Computed values

Task: estimate the DFT (LDA) result for C1 Ge2 Pb5 [Pmm2].
Answer: atomic volume 25 Å³/atom

Q: What does sX-LDA give for Pt1 Se6 Sn1 Ti1 [P3m1]?
A: The atomic volume is 22 Å³/atom.

Task: estimate the GFN1-xTB (tight binding) result for monoclinic Ga₂O₃ (-1% biaxial strain in the (001) plane).
Answer: atomic volume 11 Å³/atom
Experimentally, unstrained Ga2O3 (C2/m) has a volume of 10.44 Å³/atom (273 K, diffraction).

Q: What does PET-OMat-S (machine-learned potential) give for Al3 Bi2 Ga1 Sb2 [Fmm2] (-2% uniaxial strain along [010])?
A: The atomic volume is 32 Å³/atom.